With PBE+D3(BJ), we obtain for Mo₃TaS₆Te₂ (P6̄m2) a ΔEf of -0.8 eV per atom.

With SevenNet-0 (machine-learned potential), we obtain for Ti₂SrCaO₆ (Pmm2) a ΔEf of -3.2 eV per atom.

Calculations on LiNbO3-type MgSiO₃ with SevenNet-0+D3(BJ) (machine-learned potential) yield a ΔEf of -2.8 eV per atom. Experimentally, MgSiO3 (enstatite, Pbca) has a formation enthalpy of -1547.8 kJ/mol (298 K).

Calculations on NiFe (Pm3̄m) with GGA-PBEsol yield a ΔEf of 0.1 eV per atom.

Calculations on Ba3FeSb3 (Cmce) with GGA-PBE yield a ΔEf of -0.8 eV per atom.

With GGA-PBE, we obtain for Zr₂HfN₃ (C2/m) (C2/m atomic arrangement with 44% mixed pairs) (remark: doubtful: it includes the strain energy of another functional's geometry) a ΔEf of -1.9 eV per atom.

Calculations on Ge3Si3C2 (R3m) with PET-OMat-S (machine-learned potential) yield a ΔEf of 0.4 eV per atom.

With r²SCAN+rVV10, we obtain for PbSn (Pm-3m) a ΔEf of 0.1 eV per atom.

With GGA-PBE, we obtain for Cd₃Pd₃As₂ (Pm) a ΔEf of -0.2 eV per atom.

With r²SCAN, we obtain for a 2D form of NbSeTe (remark: doubtful: it includes the strain energy of another functional's geometry) a ΔEf of -0.7 eV per atom.

With LDA, we obtain for CrTaN₂ (P3̄m1) (remark: doubtful: it includes the strain energy of another functional's geometry) a ΔEf of -1.0 eV per atom.

With MS2, we obtain for full-Heusler Pd₂MnSb (remark: doubtful: it includes the strain energy of another functional's geometry) a ΔEf of -0.4 eV per atom.

With rev-vdW-DF2, we obtain for ordered W₀.₅Mo₀.₅S₂ (P3̄m1) a ΔEf of -1.0 eV per atom.

Calculations on Ta3NbP4 (Pmm2) with PET-OMat-S (machine-learned potential) yield a ΔEf of -0.9 eV per atom.

With PET-OMat-S (machine-learned potential), we obtain for AgAu4In (P-6m2) a ΔEf of -0.1 eV per atom.

With PET-OMat-S (machine-learned potential), we obtain for Ga₂NAs (P4̄m2) a ΔEf of -0.2 eV per atom.

Calculations on CsCl-type AlRh with PET-OMat-S (machine-learned potential) yield a ΔEf of -1.1 eV per atom. Experimentally, it has a formation enthalpy of -212.7 kJ/mol (powder, direct synthesis calorimetry).

With r²SCAN, we obtain for SrFe2TiO6 (P4/mmm) a ΔEf of -2.0 eV per atom.

With r²SCAN, we obtain for ordered Na₀.₅Li₀.₅Te (P3m1) a ΔEf of -0.8 eV per atom.

With SevenNet-0 (machine-learned potential), we obtain for SbNbO₄ (P4/mmm) a ΔEf of -1.8 eV per atom.

With GGA-PBEsol, we obtain for AgCoSi₂ (Pmn2₁) a ΔEf of -0.1 eV per atom.

With revPBE, we obtain for Li2TaNbO6 (C2) (remark: doubtful: it includes the strain energy of another functional's geometry) a ΔEf of -2.5 eV per atom.

With LDA, we obtain for Ta₂TiZrSi₂ (Amm2) a ΔEf of -0.3 eV per atom.

Calculations on InSc₂Y₃Sb₆ (P3m1) with r²SCAN+SOC (remark: doubtful: it includes the strain energy of another functional's geometry) yield a ΔEf of -1.0 eV per atom.